We ran r2SCAN on MgHfB2O6 [#148] and found that its volume per atom is 9.8 Å^3/atom.
When TaZn3 intermetallic [#221] is calculated with revTPSS, the volume per atom is 14.4 Å^3/atom.
When the aluminum germanide AlGe [#51] is calculated with r2SCAN, the volume per atom is 19.8 Å^3/atom.
We ran r2SCANh on ZnTiMoO6 [R3] and found that its volume per atom is 11.6 Å^3/atom.
When the sodium calcium nitride NaCa2N [#164] is calculated with r2SCAN+rVV10, the volume per atom is 26.6 Å^3/atom.
We ran r2SCAN on TaCuAgCsTe4 [#40] and found that its volume per atom is 35.3 Å^3/atom.
When BaSe2 (barium diselenide) [#194] is calculated with optB86b-vdW, the volume per atom is 39.0 Å^3/atom. Experimentally, BaSe2 (C2/c) has a volume of 33.10 Å³/atom (diffraction).
When W2Si3As3S4 [P312] is calculated with r2SCAN+D4, the volume per atom is 21.3 Å^3/atom.
When Ga4GeSe4 [#205] is calculated with HSEsol, the volume per atom is 23.0 Å^3/atom.
We ran r2SCAN+rVV10 on Ra6Pt2TlBi [Pmn21] and found that its volume per atom is 42.5 Å^3/atom.
We ran r2SCAN+rVV10 on the sodium lutetium tin nitride NaLu6Sn2N9 [#162] and found that its volume per atom is 12.8 Å^3/atom.
When AlCdMgBiTe2 [#186] is calculated with r2SCAN+rVV10, the volume per atom is 33.2 Å^3/atom.
When (SF3)(BF4) (trifluorosulfonium tetrafluoroborate) [#160] is calculated with HSE06+D3, the volume per atom is 14.9 Å^3/atom. As measured, (SF3)(BF4) (Pnma) has a volume of 13.77 Å³/atom (diffraction).
We ran PBEsol on Ag3Cd3In [Ama2] and found that its volume per atom is 18.9 Å^3/atom.
We ran HSE06 on MgSi8C8 [#166] and found that its volume per atom is 10.6 Å^3/atom.
When ordered Cd0.5Zn0.5Sb [#29] is calculated with r2SCAN+rVV10, the volume per atom is 26.4 Å^3/atom.
We ran HSE06 on ordered Ge0.1Si0.9C [#156] and found that its volume per atom is 10.4 Å^3/atom.
When IrBO3 [P63/m] is calculated with HSE06, the volume per atom is 10.6 Å^3/atom.
When MnLaSbO [#129] is calculated with r2SCAN, the volume per atom is 21.7 Å^3/atom.
When Y2Bi3Te [P4/nmm] is calculated with r2SCAN+rVV10, the volume per atom is 29.8 Å^3/atom.
When TiMoC2 [C2/m] is calculated with r2SCAN, the volume per atom is 10.2 Å^3/atom.
When Ga2GeTe [Pmc21] is calculated with r2SCAN+rVV10, the volume per atom is 26.1 Å^3/atom.
We ran r2SCAN on the protactinium tin nitride Pa3SnN4 [#123] and found that its volume per atom is 17.4 Å^3/atom.
When La3Pb intermetallic [#221] is calculated with r2SCAN+rVV10, the volume per atom is 32.1 Å^3/atom.